Calculated properties

compound	symmetry	system	method	remark	highest Γ-point phonon frequency [1/cm]	measured
K₂TaBiO₆	Amm2, #38	-	SevenNet-l3i5 (machine-learned potential)	without LO-TO splitting	714	-
β-gallium nitride	-	-	MACE-MPA-0 (machine-learned potential)	without LO-TO splitting	498	highest zone-centre phonon = 552 cm⁻¹
B₂NAs	R3m, #160	-	MACE-MPA-0 (machine-learned potential)	without LO-TO splitting	914	-
CoPtCu	P3m1	-	PET-OMat-S (machine-learned potential)	without LO-TO splitting	253	-
CdSbS₂Br	C2/m, #12	under uniaxial strain of -3% in the [100] direction	PBEsol	without LO-TO splitting	307	-
Hf₂PtCu	P4/mmm, #123	-	PBE	without LO-TO splitting	155	-
CuAu-ordered Ga₂AsSb	-	(001) biaxial strain, ε = -2.4%	MACE-MPA-0 (machine-learned potential)	without LO-TO splitting	235	-
TaRuCoAl	P4mm	-	PBEsol	without LO-TO splitting	374	-